Relaxed structures from a DFT study of Mn on Ti's site in Pb2ZrTiO6 (R3m)

They can include metastable forms and reference structures, such as a clean host or a free molecule. Learned potentials proposed many of the starting structures, and made any amorphous part.

A periodic cell (1 Mn, 36 O, 12 Pb, 5 Ti and 6 Zr atoms, charge -3), relaxed in HSE06 with forces of up to 0.13 eV/Å left:
60
Lattice="5.7339 -6.621 -4.7477 -2.867 8.2762 -4.7477 5.7339 6.621 4.7477" pbc="T T T"
Pb 2.935 1.616 -9.401
O 4.328 2.444 -7.628
Pb 2.937 4.662 -7.11
Mn 2.889 1.634 -6.419
O 5.853 -1.688 -5.309
O 7.137 5.753 -5.299
O 4.294 5.892 -5.291
O 4.358 0.684 -5.237
O 2.984 3.402 -5.225
O 1.353 5.741 -5.246
Pb 2.796 -1.232 -4.914
Pb 5.496 3.122 -4.807
Pb 0.137 3.351 -4.736
Pb 2.944 8.292 -4.726
Zr 8.581 4.881 -3.903
Zr 2.906 4.994 -3.861
Zr 5.701 -0.079 -3.839
O 7.344 -0.776 -2.879
O 5.706 1.704 -2.905
O 1.445 3.999 -2.86
O 4.425 4.087 -2.864
O 8.578 6.589 -2.864
O 2.831 6.748 -2.86
O 4.291 8.982 -2.916
O 1.583 9.112 -2.887
O 7.203 9.127 -2.882
O 4.23 -0.958 -2.819
O 7.141 3.977 -2.823
Pb 8.469 1.581 -2.432
Pb 2.828 1.757 -2.421
Pb -0.169 6.676 -2.377
Pb 5.948 6.919 -2.414
Ti 2.911 -1.653 -1.5
Ti 8.63 -1.677 -1.467
Ti -0.029 3.308 -1.484
Ti 5.754 3.379 -1.517
Ti 2.865 8.244 -1.486
O 2.884 -0.009 -0.568
O 8.66 0 -0.593
O 1.413 2.435 -0.587
O 7.108 2.375 -0.597
O 4.268 2.513 -0.622
O 10.035 2.541 -0.567
O 4.268 7.407 -0.552
O 1.448 7.494 -0.561
O 2.969 9.916 -0.607
O 4.254 12.473 -0.56
O 5.776 4.887 -0.514
O 7.125 7.356 -0.472
Pb 2.86 4.974 0.021
Zr 2.935 1.663 0.848
Zr 8.614 1.759 0.841
Zr 5.719 6.652 0.897
O 2.768 3.417 1.869
O 4.251 5.658 1.883
O 7.246 5.768 1.893
O 5.7 8.373 1.901
O 4.472 10.765 1.861
O 8.466 3.377 1.969
Pb 5.888 3.388 2.325

A periodic cell (1 Mn, 36 O, 12 Pb, 5 Ti and 6 Zr atoms, charge -3, net moment 4 μB), relaxed in HSE06:
60
Lattice="5.7339 -6.621 -4.7477 -2.867 8.2762 -4.7477 5.7339 6.621 4.7477" pbc="T T T"
O 4.29 2.436 -7.697
Pb 2.986 4.874 -7.083
Mn 2.877 1.676 -6.22
O 5.861 -1.685 -5.328
O 4.425 0.656 -5.304
O 3.098 3.48 -5.257
O 1.404 5.7 -5.254
O 7.069 5.712 -5.281
O 4.263 5.943 -5.31
Pb 2.809 -1.441 -4.779
Pb 5.623 3.258 -4.747
Pb 0.034 3.436 -4.721
Pb -2.737 8.211 -4.68
Pb 2.931 8.266 -4.738
Zr 5.735 -0.033 -3.874
Zr 8.583 4.898 -3.902
Zr 2.887 4.985 -3.832
O 8.568 6.634 -2.952
O 4.251 -0.888 -2.881
O 7.339 -0.792 -2.892
O 5.737 1.735 -2.911
O 1.406 4.038 -2.877
O 4.458 4.138 -2.855
O 2.838 6.747 -2.869
O 4.27 8.974 -2.919
O 7.167 9.038 -2.916
O 1.567 9.091 -2.855
O 7.132 4.012 -2.808
Pb 8.442 1.607 -2.444
Pb -0.089 6.615 -2.393
Pb 5.876 6.855 -2.424
Pb 2.856 1.616 -2.349
Ti 2.918 -1.687 -1.54
Ti 8.634 -1.659 -1.483
Ti -0.003 3.287 -1.465
Ti 5.737 3.381 -1.49
Ti 2.871 8.247 -1.487
O 8.625 0.015 -0.621
O 2.856 0.115 -0.562
O 7.114 2.376 -0.611
O 1.434 2.499 -0.582
O 4.275 2.531 -0.606
O 10.031 2.55 -0.565
O 4.28 7.391 -0.558
O 1.48 7.459 -0.568
O 2.94 9.878 -0.576
O 5.763 4.867 -0.468
O 7.085 7.275 -0.505
O 4.176 12.397 -0.55
Pb 2.848 4.945 0.008
Zr 8.62 1.704 0.825
Zr 2.946 1.649 0.872
Zr 5.697 6.665 0.901
O 2.726 3.42 1.885
O 8.443 3.363 1.875
O 4.252 5.635 1.895
O 7.236 5.759 1.886
O 5.709 8.382 1.906
O 4.457 10.774 1.859
Pb 5.9 3.387 2.325

A periodic cell (1 Mn, 36 O, 12 Pb, 5 Ti and 6 Zr atoms, charge -3, net moment 4 μB), relaxed in HSE06 with forces of up to 0.13 eV/Å left:
60
Lattice="5.7339 -6.621 -4.7477 -2.867 8.2762 -4.7477 5.7339 6.621 4.7477" pbc="T T T"
Pb 2.866 1.664 -9.454
O 4.394 2.216 -7.706
O 1.615 2.648 -7.739
Pb 2.863 4.882 -7.146
Mn 2.863 1.668 -6.234
O 7.097 5.626 -5.368
O 5.897 -1.731 -5.257
O 4.339 0.536 -5.275
O 3.037 3.52 -5.287
O 1.358 5.759 -5.292
O 4.275 5.979 -5.274
Pb 2.918 -1.547 -4.763
Pb 5.63 3.357 -4.777
Pb 0.065 3.235 -4.736
Zr 5.754 -0.013 -3.861
Zr 8.625 4.915 -3.919
Zr 2.84 5.017 -3.854
O 8.38 6.635 -2.971
O 4.277 -0.977 -2.867
O 7.368 -0.755 -2.863
O 5.58 1.736 -2.892
O 7.212 3.917 -2.917
O 1.425 3.966 -2.855
O 4.419 4.217 -2.919
O 1.604 9.182 -2.885
O 2.755 6.768 -2.848
O 4.337 8.923 -2.844
Pb 2.93 1.708 -2.385
Pb 8.571 1.727 -2.404
Pb -0.117 6.708 -2.407
Pb 5.832 6.692 -2.388
Ti 5.747 3.369 -1.56
Ti 2.884 -1.649 -1.487
Ti 8.588 -1.63 -1.47
Ti 0.009 3.321 -1.466
Ti 2.862 8.239 -1.479
O 2.97 -0.007 -0.616
O 8.773 -0.032 -0.555
O 7.145 2.256 -0.558
O 1.328 2.35 -0.561
O 4.155 2.52 -0.574
O 9.96 2.619 -0.604
O 5.807 5.001 -0.555
O 1.376 7.543 -0.571
O 3.006 9.917 -0.611
O 4.254 12.494 -0.605
O 4.136 7.334 -0.49
O 6.9 7.558 -0.521
Pb 5.785 0.084 0.002
Pb 2.906 4.983 0.007
Zr 2.904 1.68 0.862
Zr 8.574 1.708 0.866
Zr 5.738 6.615 0.901
O 2.676 3.375 1.895
O 8.504 3.423 1.884
O 4.289 5.549 1.872
O 7.307 5.826 1.864
O 5.578 8.381 1.88
O 4.455 10.829 1.879
Pb 5.724 3.349 2.314

A periodic cell (1 Mn, 36 O, 12 Pb, 5 Ti and 6 Zr atoms, charge +3), relaxed in DD-RSH-CAM with forces of up to 0.16 eV/Å left:
60
Lattice="5.7339 -6.621 -4.7477 -2.867 8.2762 -4.7477 5.7339 6.621 4.7477" pbc="T T T"
O 4.274 2.273 -7.698
Mn 2.881 1.616 -6.291
O 3.042 2.999 -5.57
O 5.832 -1.696 -5.378
O 4.308 0.753 -5.393
O 4.286 5.682 -5.277
O 7.118 5.748 -5.264
O 1.527 5.933 -5.346
Pb 2.834 -1.53 -4.768
Pb 5.604 3.355 -4.722
Zr 5.701 0.038 -3.944
Zr 8.483 4.986 -3.87
Zr 2.846 5.152 -3.88
O 1.229 3.869 -3.503
O 4.213 -0.947 -2.951
O 4.23 9.025 -2.959
O 4.215 3.967 -2.917
O 7.016 4.063 -2.882
O 8.72 6.685 -2.86
O 7.113 -0.958 -2.842
O 5.72 1.69 -2.828
O 7.206 8.868 -2.741
O 1.546 9.097 -2.706
Pb -0.292 6.595 -2.556
O 2.929 6.657 -2.632
Pb 5.788 -3.011 -2.5
Pb 8.369 1.578 -2.399
Pb 2.865 1.74 -2.443
Pb 5.801 6.835 -2.419
Ti 2.773 8.248 -1.6
Ti 8.639 -1.703 -1.474
Ti 5.678 3.368 -1.477
Ti 2.929 -1.614 -1.442
Ti -0.098 3.237 -1.37
O 7.456 7.321 -0.658
O 8.484 -0.052 -0.585
O 2.849 0.032 -0.582
O 7.076 2.439 -0.564
O 1.454 2.531 -0.619
O 5.657 4.979 -0.553
O 4.305 2.473 -0.541
O 4.68 7.781 -0.542
O 3.303 9.99 -0.529
O 4.35 12.53 -0.478
O 10.073 2.472 -0.421
O 1.633 7.557 -0.384
Pb 5.912 0.274 -0.198
Pb 0.203 -0.043 -0.062
Pb 2.714 4.863 -0.008
Pb 5.303 9.657 0.291
Zr 2.921 1.646 0.919
Zr 8.713 1.633 0.966
Zr 5.648 6.473 0.966
O 2.745 3.392 1.878
O 4.12 5.716 1.91
O 7.22 5.698 1.873
O 4.344 10.686 1.931
O 8.502 3.307 2.013
O 5.645 8.301 1.953
Pb 6.084 3.275 2.315

A periodic cell (1 Mn, 36 O, 12 Pb, 5 Ti and 6 Zr atoms, charge +3, net moment 2 μB), relaxed in DD-RSH-CAM:
60
Lattice="5.7339 -6.621 -4.7477 -2.867 8.2762 -4.7477 5.7339 6.621 4.7477" pbc="T T T"
O 4.211 2.335 -7.633
Mn 2.898 1.537 -6.405
O 5.834 -1.685 -5.404
O 4.325 0.76 -5.42
O 2.985 3.127 -5.41
O 1.53 5.963 -5.353
O 4.3 5.696 -5.298
O 7.135 5.764 -5.261
Pb 2.812 -1.472 -4.798
Pb 5.615 3.347 -4.699
Zr 5.702 0.047 -3.953
Zr 8.498 4.969 -3.881
Zr 2.876 5.115 -3.926
O 1.257 3.85 -3.564
O 4.203 -0.924 -2.954
O 7.122 -0.936 -2.861
O 4.248 3.989 -2.88
O 7.037 4.053 -2.879
O 4.224 9.02 -2.95
O 5.714 1.703 -2.84
O 8.69 6.658 -2.818
O 7.226 8.867 -2.766
O 2.892 6.649 -2.665
O 1.536 9.091 -2.715
Pb 5.77 -2.992 -2.509
Pb -0.21 6.531 -2.542
Pb 8.373 1.56 -2.405
Pb 2.871 1.74 -2.448
Pb 5.812 6.796 -2.386
Ti 2.77 8.228 -1.614
Ti 8.665 -1.696 -1.486
Ti 5.679 3.345 -1.462
Ti 2.921 -1.619 -1.443
Ti -0.11 3.225 -1.371
O 2.802 0.035 -0.562
O 8.497 -0.044 -0.595
O 7.08 2.425 -0.555
O 1.445 2.526 -0.609
O 7.362 7.345 -0.566
O 4.302 2.46 -0.522
O 5.671 4.958 -0.538
O 4.612 7.755 -0.534
O 3.297 9.993 -0.531
O 4.339 12.539 -0.464
O 10.07 2.477 -0.414
O 1.605 7.545 -0.412
Pb 5.91 0.238 -0.18
Pb 0.218 -0.046 -0.123
Pb 2.743 4.876 -0.003
Pb 5.31 9.641 0.265
Zr 2.908 1.649 0.93
Zr 5.69 6.498 0.94
Zr 8.705 1.628 0.971
O 2.77 3.403 1.87
O 4.145 5.729 1.903
O 7.222 5.692 1.896
O 4.376 10.692 1.918
O 8.502 3.29 2.045
O 5.648 8.312 1.961
Pb 6.077 3.272 2.296

A periodic cell (1 Mn, 36 O, 12 Pb, 5 Ti and 6 Zr atoms, charge +1, net moment 2 μB), relaxed in DD-RSH-CAM with forces of up to 0.26 eV/Å left:
60
Lattice="5.7339 -6.621 -4.7477 -2.867 8.2762 -4.7477 5.7339 6.621 4.7477" pbc="T T T"
O 4.189 2.426 -7.594
Pb 2.889 4.885 -7.123
Mn 2.864 1.658 -6.348
O 4.243 0.85 -5.365
O 2.861 3.261 -5.362
O 5.71 -1.64 -5.337
O 1.419 5.782 -5.328
O 4.319 5.773 -5.321
O 7.172 5.817 -5.326
Pb 2.888 -1.546 -4.686
Pb 0.064 3.305 -4.708
Pb 5.67 3.273 -4.694
Pb 2.882 8.286 -4.721
Zr 5.768 -0.023 -3.852
Zr 2.87 4.979 -3.856
Zr 8.602 4.964 -3.861
O 7.254 -0.875 -2.872
O 4.202 -0.846 -2.883
O 5.712 1.751 -2.891
O 1.347 4.077 -2.888
O 4.369 4.052 -2.889
O 7.076 4.074 -2.898
O 2.864 6.713 -2.882
O 8.584 6.747 -2.859
O 1.502 9.042 -2.882
O 4.217 9.065 -2.888
O 7.264 9.048 -2.848
Pb 2.897 1.662 -2.416
Pb 8.624 1.699 -2.384
Pb -0.012 6.667 -2.369
Pb 5.785 6.67 -2.382
Ti 2.877 -1.656 -1.472
Ti 8.606 -1.662 -1.467
Ti 0.01 3.313 -1.48
Ti 5.741 3.309 -1.476
Ti 2.872 8.292 -1.476
O 2.85 -0.007 -0.573
O 8.613 -0.013 -0.569
O 1.414 2.496 -0.568
O 4.31 2.493 -0.564
O 7.16 2.477 -0.584
O 10.051 2.469 -0.586
O 5.742 4.976 -0.6
O 1.428 7.461 -0.579
O 4.301 7.468 -0.584
O 7.212 7.467 -0.619
O 2.86 9.935 -0.586
O 4.296 12.431 -0.586
Pb 2.89 4.942 0.043
Zr 2.866 1.645 0.888
Zr 8.611 1.665 0.885
Zr 5.729 6.625 0.873
O 8.6 3.428 1.842
O 2.865 3.403 1.862
O 4.235 5.744 1.861
O 7.254 5.755 1.851
O 5.742 8.381 1.853
O 4.372 10.691 1.854
Pb 5.743 3.315 2.351
Pb 5.732 6.609 4.718

A periodic cell (1 Mn, 36 O, 12 Pb, 5 Ti and 6 Zr atoms, net moment 3 μB), relaxed in DD-RSH-CAM:
60
Lattice="5.7339 -6.621 -4.7477 -2.867 8.2762 -4.7477 5.7339 6.621 4.7477" pbc="T T T"
O 4.195 2.426 -7.593
Pb 2.886 4.901 -7.119
Mn 2.869 1.654 -6.347
O 4.251 0.854 -5.36
O 2.862 3.26 -5.362
O 5.715 -1.654 -5.332
O 1.422 5.788 -5.331
O 4.316 5.776 -5.327
O 7.17 5.825 -5.325
Pb 2.88 -1.562 -4.746
Pb 0.06 3.293 -4.737
Pb 5.676 3.273 -4.743
Pb 2.884 8.29 -4.715
Zr 5.747 -0.01 -3.854
Zr 8.603 4.95 -3.856
Zr 2.868 4.975 -3.848
O 7.249 -0.867 -2.876
O 4.196 -0.845 -2.882
O 5.713 1.751 -2.886
O 1.35 4.077 -2.88
O 4.364 4.059 -2.881
O 7.081 4.086 -2.876
O 2.868 6.713 -2.884
O 8.593 6.738 -2.853
O 1.506 9.045 -2.883
O 4.218 9.06 -2.887
O 7.262 9.041 -2.845
Pb 2.908 1.666 -2.416
Pb 8.625 1.685 -2.382
Pb -0.026 6.664 -2.374
Pb 5.791 6.662 -2.386
Ti 2.878 -1.656 -1.487
Ti 8.604 -1.656 -1.475
Ti 0.012 3.314 -1.486
Ti 5.743 3.317 -1.491
Ti 2.872 8.288 -1.481
O 2.846 -0.007 -0.576
O 8.61 -0.014 -0.573
O 1.414 2.49 -0.567
O 4.309 2.485 -0.57
O 7.158 2.478 -0.58
O 10.054 2.462 -0.578
O 5.733 4.964 -0.594
O 1.434 7.463 -0.581
O 4.295 7.47 -0.584
O 7.215 7.463 -0.608
O 2.863 9.934 -0.585
O 4.3 12.438 -0.575
Pb 2.884 4.966 0.031
Zr 2.87 1.652 0.881
Zr 8.611 1.679 0.892
Zr 5.742 6.63 0.878
O 2.863 3.406 1.865
O 8.601 3.409 1.878
O 4.23 5.744 1.858
O 7.239 5.738 1.861
O 5.737 8.373 1.864
O 4.365 10.695 1.876
Pb 5.758 3.346 2.364
Pb 5.736 6.609 4.727

A periodic cell (1 Mn, 36 O, 12 Pb, 5 Ti and 6 Zr atoms, charge -1, net moment 4 μB), relaxed in DD-RSH-CAM with forces of up to 0.18 eV/Å left:
60
Lattice="5.7339 -6.621 -4.7477 -2.867 8.2762 -4.7477 5.7339 6.621 4.7477" pbc="T T T"
O 4.226 2.418 -7.618
Pb 2.887 4.927 -7.059
Mn 2.865 1.654 -6.317
O 7.161 5.776 -5.371
O 5.707 -1.662 -5.321
O 4.285 0.812 -5.332
O 2.878 3.499 -5.261
O 1.408 5.868 -5.3
O 4.329 5.867 -5.3
Pb 2.874 -1.547 -4.745
Pb 0.1 3.307 -4.716
Pb 5.614 3.279 -4.735
Pb 2.893 8.306 -4.716
Zr 5.728 0.002 -3.866
Zr 8.596 4.858 -3.902
Zr 2.869 4.99 -3.825
O 8.6 6.623 -3.014
O 4.184 -0.841 -2.882
O 7.259 -0.833 -2.883
O 5.686 1.755 -2.896
O 7.071 4.046 -2.88
O 1.345 4.101 -2.856
O 4.376 4.091 -2.853
O 2.867 6.777 -2.876
O 1.507 9.067 -2.899
O 4.241 9.065 -2.899
O 7.255 9.029 -2.827
Pb 8.626 1.634 -2.366
Pb 2.892 1.687 -2.39
Pb -0.088 6.666 -2.373
Pb 5.832 6.663 -2.376
Ti 8.618 -1.658 -1.482
Ti 2.876 -1.648 -1.49
Ti 0.001 3.317 -1.475
Ti 5.752 3.319 -1.488
Ti 2.867 8.249 -1.499
O 2.81 0.009 -0.59
O 8.652 -0.001 -0.582
O 1.427 2.51 -0.579
O 4.304 2.478 -0.585
O 7.159 2.459 -0.585
O 10.052 2.474 -0.578
O 5.74 4.933 -0.578
O 4.279 7.444 -0.579
O 7.154 7.393 -0.57
O 1.432 7.458 -0.581
O 2.877 9.913 -0.63
O 4.308 12.399 -0.619
Pb 2.868 4.986 0.031
Pb 2.898 14.8 0.008
Zr 2.865 1.664 0.881
Zr 8.639 1.674 0.895
Zr 5.748 6.634 0.871
O 4.216 5.74 1.847
O 2.825 3.419 1.86
O 8.628 3.405 1.878
O 7.233 5.715 1.855
O 5.752 8.37 1.868
O 4.385 10.67 1.864
Pb 5.777 3.316 2.338

A periodic cell (1 Mn, 36 O, 12 Pb, 5 Ti and 6 Zr atoms, charge -2, net moment 5 μB), relaxed in DD-RSH-CAM with forces of up to 0.12 eV/Å left:
60
Lattice="5.7339 -6.621 -4.7477 -2.867 8.2762 -4.7477 5.7339 6.621 4.7477" pbc="T T T"
Pb 2.887 1.649 -9.412
O 4.346 2.366 -7.721
Pb 2.918 4.925 -7.069
Mn 2.844 1.68 -6.228
O 7.16 5.756 -5.368
O 5.775 -1.725 -5.287
O 4.411 0.659 -5.267
O 2.972 3.529 -5.262
O 1.423 5.838 -5.296
O 4.316 5.897 -5.302
Pb 2.919 -1.518 -4.727
Pb 5.587 3.312 -4.723
Pb 2.933 8.26 -4.721
Zr 8.569 4.902 -3.896
Zr 5.756 0.006 -3.845
Zr 2.835 4.979 -3.817
O 8.606 6.635 -2.982
O 7.225 9.112 -2.991
O 4.224 -0.884 -2.869
O 7.298 -0.881 -2.879
O 5.696 1.755 -2.895
O 1.341 4.049 -2.866
O 4.384 4.107 -2.866
O 7.063 4.059 -2.88
O 2.881 6.776 -2.88
O 4.268 9.041 -2.901
O 1.558 9.077 -2.897
Pb 2.901 1.632 -2.381
Pb 8.648 1.683 -2.39
Pb -0.183 6.713 -2.386
Pb 5.78 6.744 -2.355
Ti 2.887 -1.67 -1.484
Ti 8.607 -1.629 -1.495
Ti 0.019 3.326 -1.471
Ti 5.747 3.35 -1.497
Ti 2.841 8.237 -1.497
O 2.899 0.007 -0.63
O 8.619 0.025 -0.621
O 1.43 2.452 -0.608
O 4.294 2.477 -0.631
O 7.148 2.479 -0.615
O 10.006 2.522 -0.619
O 5.691 4.918 -0.552
O 1.455 7.447 -0.574
O 4.23 7.42 -0.566
O 2.905 9.926 -0.628
O 4.317 12.393 -0.607
O 6.977 7.372 -0.522
Pb 2.869 4.99 0.031
Pb 5.733 9.878 0.051
Zr 2.925 1.672 0.856
Zr 8.594 1.724 0.858
Zr 5.738 6.605 0.909
O 2.82 3.389 1.867
O 8.606 3.442 1.877
O 4.196 5.686 1.861
O 7.259 5.748 1.877
O 5.658 8.365 1.871
O 4.379 10.705 1.852
Pb 5.756 3.315 2.372

A periodic cell (1 Mn, 36 O, 12 Pb, 5 Ti and 6 Zr atoms, charge -3), relaxed in DD-RSH-CAM with forces of up to 0.11 eV/Å left:
60
Lattice="5.7339 -6.621 -4.7477 -2.867 8.2762 -4.7477 5.7339 6.621 4.7477" pbc="T T T"
Pb 2.926 1.613 -9.377
O 4.315 2.483 -7.664
Pb 2.953 4.641 -7.084
Mn 2.891 1.639 -6.403
O 5.809 -1.696 -5.315
O 1.379 5.794 -5.252
O 4.321 5.85 -5.298
O 7.168 5.783 -5.326
O 4.398 0.701 -5.222
O 2.966 3.434 -5.204
Pb 2.784 -1.231 -4.87
Pb 5.484 3.104 -4.78
Pb 0.123 3.361 -4.702
Pb 2.96 8.292 -4.708
Zr 8.568 4.867 -3.901
Zr 5.707 -0.089 -3.826
Zr 2.905 5 -3.84
O 7.323 -0.842 -2.882
O 5.766 1.693 -2.911
O 4.404 4.045 -2.861
O 1.41 4.061 -2.866
O 8.61 6.588 -2.911
O 2.897 6.768 -2.868
O 4.262 9.047 -2.93
O 1.56 9.062 -2.89
O 7.17 9.096 -2.921
O 4.193 -0.912 -2.834
O 7.108 4.02 -2.831
Pb 8.452 1.575 -2.409
Pb 2.812 1.731 -2.388
Pb 5.976 6.947 -2.397
Pb -0.175 6.685 -2.35
Ti 2.919 -1.659 -1.491
Ti 8.626 -1.679 -1.472
Ti -0.029 3.307 -1.481
Ti 5.743 3.385 -1.51
Ti 2.869 8.241 -1.484
O 2.851 -0.006 -0.589
O 8.602 -0.005 -0.611
O 7.135 2.413 -0.613
O 1.439 2.479 -0.605
O 4.292 2.471 -0.628
O 10.051 2.505 -0.585
O 1.487 7.448 -0.565
O 4.299 7.456 -0.566
O 2.926 9.919 -0.616
O 4.285 12.43 -0.579
O 5.729 4.878 -0.51
O 7.122 7.304 -0.46
Pb 2.853 4.964 0.037
Zr 2.952 1.658 0.849
Zr 8.608 1.779 0.838
Zr 5.704 6.65 0.905
O 4.446 10.727 1.848
O 2.818 3.411 1.856
O 4.212 5.697 1.875
O 7.215 5.737 1.886
O 5.752 8.384 1.885
O 8.518 3.392 1.957
Pb 5.888 3.383 2.35

A periodic cell (1 Mn, 36 O, 12 Pb, 5 Ti and 6 Zr atoms, charge -3, net moment 6 μB), relaxed in DD-RSH-CAM:
60
Lattice="5.7339 -6.621 -4.7477 -2.867 8.2762 -4.7477 5.7339 6.621 4.7477" pbc="T T T"
O 4.251 2.512 -7.712
Pb 3.005 4.874 -7.052
Mn 2.88 1.67 -6.232
O 5.804 -1.682 -5.342
O 4.485 0.726 -5.303
O 1.445 5.76 -5.26
O 7.112 5.761 -5.303
O 4.305 5.891 -5.316
O 3.039 3.488 -5.247
Pb 2.785 -1.446 -4.75
Pb 5.612 3.237 -4.72
Pb 0.023 3.436 -4.696
Pb -2.741 8.216 -4.659
Pb 2.933 8.263 -4.715
Zr 5.731 -0.041 -3.869
Zr 8.578 4.898 -3.901
Zr 2.881 4.986 -3.831
O 8.635 6.629 -2.961
O 4.213 -0.841 -2.901
O 7.311 -0.842 -2.895
O 5.794 1.727 -2.914
O 1.369 4.095 -2.881
O 4.426 4.083 -2.855
O 2.897 6.755 -2.877
O 1.543 9.044 -2.858
O 4.243 9.023 -2.927
O 7.127 8.983 -2.931
O 7.098 4.046 -2.823
Pb 8.427 1.604 -2.423
Pb -0.073 6.6 -2.359
Pb 5.867 6.864 -2.403
Pb 2.848 1.621 -2.325
Ti 2.923 -1.685 -1.538
Ti 8.64 -1.658 -1.489
Ti -0.011 3.285 -1.473
Ti 5.732 3.383 -1.493
Ti 2.873 8.245 -1.492
O 8.575 0.013 -0.632
O 2.812 0.122 -0.561
O 7.138 2.419 -0.622
O 1.45 2.537 -0.6
O 4.297 2.493 -0.612
O 10.056 2.504 -0.571
O 1.518 7.413 -0.574
O 4.316 7.438 -0.576
O 2.898 9.873 -0.585
O 4.209 12.336 -0.552
O 5.724 4.866 -0.481
O 7.098 7.231 -0.502
Pb 2.853 4.942 0.033
Zr 8.621 1.708 0.822
Zr 2.949 1.648 0.875
Zr 5.696 6.664 0.904
O 2.781 3.426 1.875
O 8.488 3.367 1.864
O 4.215 5.69 1.881
O 7.206 5.721 1.883
O 5.758 8.39 1.891
O 4.427 10.722 1.856
Pb 5.909 3.37 2.354

A periodic cell (1 Mn, 36 O, 12 Pb, 5 Ti and 6 Zr atoms, charge -3, net moment 4 μB), relaxed in DD-RSH-CAM with forces of up to 0.13 eV/Å left:
60
Lattice="5.7339 -6.621 -4.7477 -2.867 8.2762 -4.7477 5.7339 6.621 4.7477" pbc="T T T"
Pb 2.861 1.661 -9.415
O 4.354 2.286 -7.708
Pb 2.845 4.895 -7.092
Mn 2.861 1.673 -6.235
O 7.137 5.692 -5.387
O 5.805 -1.728 -5.272
O 4.388 0.613 -5.276
O 2.927 3.532 -5.282
O 1.402 5.838 -5.305
O 4.306 5.901 -5.301
Pb 2.938 -1.539 -4.723
Pb 0.075 3.207 -4.697
Pb 5.637 3.367 -4.725
Zr 5.756 0.002 -3.858
Zr 8.63 4.909 -3.918
Zr 2.828 5.013 -3.844
O 8.488 6.632 -2.982
O 7.296 9.183 -2.993
O 4.238 -0.896 -2.874
O 7.33 -0.821 -2.872
O 5.661 1.746 -2.902
O 1.375 4.035 -2.861
O 7.155 3.995 -2.939
O 4.372 4.151 -2.921
O 2.842 6.779 -2.861
O 4.281 9.007 -2.869
O 1.557 9.098 -2.899
Pb 2.918 1.698 -2.362
Pb 8.575 1.734 -2.362
Pb -0.123 6.744 -2.368
Pb 5.827 6.676 -2.337
Ti 5.738 3.362 -1.56
Ti 2.878 -1.644 -1.49
Ti 8.588 -1.629 -1.479
Ti 0.009 3.317 -1.47
Ti 2.867 8.236 -1.483
O 2.88 -0.009 -0.631
O 8.697 -0.027 -0.58
O 7.199 2.33 -0.573
O 1.379 2.417 -0.585
O 4.195 2.439 -0.585
O 10.005 2.544 -0.616
O 5.724 5.009 -0.576
O 1.42 7.476 -0.584
O 2.918 9.926 -0.639
O 4.29 12.424 -0.629
O 4.194 7.413 -0.518
O 6.946 7.474 -0.517
Pb 5.788 0.086 0.039
Pb 2.895 4.97 0.046
Zr 2.901 1.675 0.863
Zr 8.584 1.715 0.87
Zr 5.742 6.6 0.905
O 2.766 3.388 1.863
O 8.617 3.437 1.866
O 4.243 5.619 1.862
O 7.273 5.743 1.852
O 5.669 8.368 1.873
O 4.417 10.731 1.859
Pb 5.715 3.335 2.362

A periodic cell (36 O, 12 Pb, 6 Ti and 6 Zr atoms), relaxed in HSE06 with forces of up to 0.11 eV/Å left:
60
Lattice="5.7339 -6.621 -4.7477 -2.867 8.2762 -4.7477 5.7339 6.621 4.7477" pbc="T T T"
O 4.203 2.49 -7.64
Ti 2.833 1.644 -6.227
O 5.672 -1.647 -5.329
O 4.314 0.881 -5.329
O 2.848 3.327 -5.324
O 4.328 5.773 -5.32
O 7.177 5.833 -5.327
O 1.445 5.858 -5.314
Pb 5.693 3.334 -4.752
Pb 2.91 8.256 -4.758
Zr 5.731 0.009 -3.863
Zr 2.828 4.946 -3.87
Zr 8.573 4.996 -3.869
O 7.207 -0.928 -2.874
O 4.161 -0.79 -2.884
O 5.736 1.762 -2.876
O 1.3 4.149 -2.859
O 4.374 4.102 -2.884
O 7.08 4.095 -2.885
O 2.977 6.715 -2.885
O 8.667 6.732 -2.866
O 1.5 8.992 -2.875
O 7.239 9.045 -2.871
O 4.202 9.102 -2.881
Pb 5.791 -3.34 -2.419
Pb 2.866 1.575 -2.434
Pb 8.597 1.781 -2.424
Pb -0.043 6.641 -2.409
Pb 5.573 6.607 -2.441
Ti 2.876 -1.673 -1.488
Ti 8.59 -1.624 -1.483
Ti 0.014 3.316 -1.484
Ti 5.713 3.312 -1.488
Ti 2.835 8.308 -1.49
O 2.806 0.014 -0.598
O 8.541 -0.005 -0.556
O 1.419 2.533 -0.552
O 4.32 2.473 -0.572
O 7.169 2.534 -0.576
O 10.045 2.457 -0.582
O 5.674 4.98 -0.588
O 1.459 7.424 -0.574
O 4.318 7.514 -0.573
O 2.839 9.935 -0.586
O 4.327 12.391 -0.575
O 7.215 7.446 -0.533
Pb 0.015 0.043 0.004
Pb 2.843 4.951 0.01
Pb 8.59 4.983 -0.004
Pb 5.672 9.912 -0.003
Zr 2.886 1.648 0.876
Zr 8.607 1.669 0.887
Zr 5.71 6.626 0.877
O 2.898 3.4 1.864
O 8.644 3.426 1.876
O 7.2 5.706 1.867
O 4.19 5.763 1.872
O 5.774 8.377 1.875
O 4.318 10.645 1.856
Pb 5.728 3.374 2.325
